First-principles data

ordered In$_{0.5}$Al$_{0.5}$N (I$\bar{4}$2d), (110) facet, 5.0 Å thick layer | PBE0@PBE | calculated E$_{g}$^dir 2.585 eV [measured: In0.5Al0.5N (alloy, wurtzite, P63mc): optical gap 2.56 eV (film, sputtered on sapphire, degenerate n-type 10^20-10^21 cm-3, Burstein-Moss shifted)]
ordered In$_{0.5}$Al$_{0.5}$P$_{0.5}$As$_{0.5}$ (R3m), (11$\bar{2}$0) facet, 12.4 Å thick layer | PBE+D3(BJ) | calculated E$_{g}$^dir 1.199 eV
lead(II) oxide (PbO) (Pmn2$_{1}$), nanosheet, 3 layers thick | rev-vdW-DF2 | calculated E$_{g}$^dir 1.977 eV [measured: bulk PbO (P4/nmm): smallest direct gap 2.84 eV (300 K, optical absorption)]
tungsten disulfide (WS$_{2}$) (P6$_{3}$/mmc) | HSE06@PBE | calculated E$_{g}$^dir 2.362 eV [measured: smallest direct gap 1.97 eV (spectroscopic ellipsometry)]
Ga$_{2}$AlAs$_{3}$ (P3m1) | DFT-HSE06 | calculated E$_{g}$^dir 1.355 eV
MgHgSeTe (P3m1), (11-20) surface, 4.4 Å film | HSEsol | calculated E$_{g}$^dir 2.868 eV
HfO2 (Pca21), (100) surface, 5.3 Å film | HSE03 (remark: doubtful: the cells may differ in a second way, such as a distortion that only some of them made, so their differences needn't come from the stated change) | calculated E$_{g}$^dir 5.290 eV [measured: bulk HfO2 (monoclinic, P21/c): smallest direct gap 5.61 eV (powder, 300 K, diffuse reflectance)]
ordered In$_{0.5}$Ga$_{0.5}$S (R3m) | PBE0@PBE | calculated E$_{g}$^dir 2.259 eV
delafossite CuGaO2 (R-3m), (11-20) surface, 4.5 Å film | r2SCAN+D4 | calculated E$_{g}$^dir 0.877 eV [measured: bulk CuGaO2 (Pna21): band gap 1.47 eV (powder, diffuse reflectance absorption edge)]
Sn$_{2}$ZnO$_{3}$ (C2/m), (100) facet, 8.9 Å thick layer | DFT-PBEsol | calculated E$_{g}$^dir 2.057 eV
ordered Sn$_{0.5}$Ge$_{0.5}$S (Pmc2$_{1}$), nanosheet, 4 layers thick | rev-vdW-DF2 | calculated E$_{g}$^dir 0.685 eV
wurtzite beryllium oxide (P6$_{3}$mc), (10$\bar{1}$0) facet, 14.0 Å thick layer | DFT-PBEsol | calculated E$_{g}$^dir 5.853 eV [measured: bulk BeO (wurtzite, P63mc): band gap 10.6 eV]
AlB3N4 (P3m1) | PBE+D3 | calculated E$_{g}$^dir 4.947 eV
WSSe (P$\bar{3}$m1) | r2SCAN+rVV10 | calculated E$_{g}$^dir 1.839 eV [measured: WSSe (alloy, P63/mmc): optical gap 1.77 eV (1 layer, micro-photoluminescence peak)]
YInN$_{2}$ (I4$_{1}$/amd), (001) facet, 7.0 Å thick layer | LAK | calculated E$_{g}$^dir 0.437 eV
Cs$_{2}$FI (P4/mbm), (100) facet, 13.1 Å thick layer | DFT-HSE06 | calculated E$_{g}$^dir 3.274 eV